With WC, we obtain for B1 indium mononitride a volume per atom of 12.5 Å3/atom. Measurements on InN (P63mc) find a volume of 15.39 Å³/atom (diffraction).

With r2SCAN+D3(BJ), we obtain for tetragonal rutile tin(IV) oxide (biaxially strained by +2.4% in the (110) plane) a volume per atom of 12.5 Å3/atom. When unstrained SnO2 (P42/mnm) is measured, the volume is 11.91 Å³/atom (diffraction).

With PW91, we obtain for BiAlO3 [R-3c] a volume per atom of 11.2 Å3/atom.

With PBE+D3(BJ), we obtain for Mo2S3Se [P3m1] a volume per atom of 17.8 Å3/atom.

Calculations on Ga₂In₄P₃As₃ [Cm, no. 8] with PBE+D3(BJ) yield a volume per atom of 25.3 Å3/atom.

With GFN1-xTB (tight binding), we obtain for Ga3AlO6 [R3] (-0.75% uniaxial strain along [0001]) a volume per atom of 10.3 Å3/atom.

With PBEsol, we obtain for Ba2TiSnO6 [Pmm2] a volume per atom of 13.4 Å3/atom.

Calculations on Sb₈Te₉ [R3̄m, no. 166] (-2% strain applied along the [112̄0] axis) with PET-MAD-S 1.6+D3(BJ) (machine-learned potential) yield a volume per atom of 32.2 Å3/atom. As measured, unstrained Sb8Te9 (R-3m) has a volume of 31.85 Å³/atom (293 K, diffraction).

With PET-OMat-S (machine-learned potential), we obtain for PtPb4 [Ccce] a volume per atom of 29.0 Å3/atom. When PtPb4 (P4/nbm) is measured, the volume is 26.55 Å³/atom (diffraction).

Calculations on ordered Ta₀.₂₅Nb₀.₇₅P [C2, no. 5] (-2% strain applied along the [100] axis) with PET-OMAD-S (machine-learned potential) yield a volume per atom of 15.4 Å3/atom.

Calculations on Ti₂ZrHfSi₄ [Pmmm, no. 47] (at a pressure of 3 GPa) with r²SCAN yield a volume per atom of 15.7 Å3/atom.

Calculations on Li2H6SeSO10 [P1] (-0.8% biaxial strain in the (010) plane) with MACE-MPA-0 (machine-learned potential) yield a volume per atom of 10.7 Å3/atom.